Simulation summary

[r²SCAN] MoP₂(010) surface in Cmc2₁, No. 36, slab thickness = 16.8 Å: theoretical bandgap energy = 0.0 eV [lab value: bulk MoP2 (orthorhombic Cmc21): band gap = 0 eV (metallic, no gap)]
[PBE] alpha-cristobalite-like CO₂(100) surface, slab thickness = 6.0 Å: theoretical lowest direct band-gap energy E_dir = 4.828 eV